DFT results

When SnZnAs2 (R3m, rhombohedral) is calculated with LDA (remark: doubtful), the average DOS within approximately ±0.2 eV of the Fermi level is 0.068 states/eV per atom.
When TaTiN2 (R-3m, rhombohedral) is calculated with PBE, the E_form is -1.3 eV atom⁻¹.
We ran r2SCAN on A15 Cr3Si and found that its minimum optical phonon frequency ω_min at the Γ point (imaginary modes negative) is 221.6 cm-1.
When α-Si3N4 is calculated with HSE06@PBE, the calculated energy gap is 6.1 eV. As measured, it has an optical gap of 5.6 eV (powder, diffuse reflectance edge).